- Ti3Ru (Fm-3m), at 10 GPa: SCAN electronic density of states near the Fermi level (within about 0.2 eV) 0.781 states/eV per atom, average electron speed at the Fermi level 4.074 10⁵ m/s, near-EF spin polarization -12.21 %, highest spin magnetic moment among all atomic sites 1.350 μ_B
- BaSrBi₄O₈ (Cm): r2SCAN+D3(BJ) me* 0.46 m_e
- MgMnPd₆ (I4mm): BEEF-vdW (remark: doubtful: it includes the strain energy of another functional's geometry) formation energy -0.35 eV atom⁻¹
- VPtSSe₃ (P3m1): LDA calculated energy gap 0.00 eV
- Rb₂LaBiS₄ (P2/m): sX-LDA calculated energy gap 2.30 eV
- IrCo₂Cu₂Al (Imm2): r²SCAN magnetization M 0.66 Bohr magnetons per atom
- C14H12N2S4 (P-1): N12 (remark: doubtful: it includes the strain energy of another functional's geometry) formation energy 0.00 eV atom⁻¹
- CaIn₂Sb (P4/mmm), at 4.5 GPa: r²SCAN volume change -9.423 %
- Fe₃CoPtNi₇ (Pmmm), -0.5% biaxial strain in the (001) plane: GGA-PBEsol V/N 11.0 A^3/atom
- AgGaSe₂ (P3m1): r²SCAN calculated energy gap 0.41 eV; vs measured: AgGaSe2 (I-42d): band gap 1.83 eV (direct)
- CuTlSe₂ (P4̄m2): r²SCAN formation energy -0.30 eV atom⁻¹; vs measured: CuTlSe2 (I-42d): formation enthalpy -98 kJ/mol (at 298 K, by electromotive force measurements)
- Bi₃SbS₃Te₃ (Pm): r2SCAN+rVV10 (remark: doubtful) directional harmonic mean hole mass ⟨1/mh*⟩⁻¹ 0.403 m_e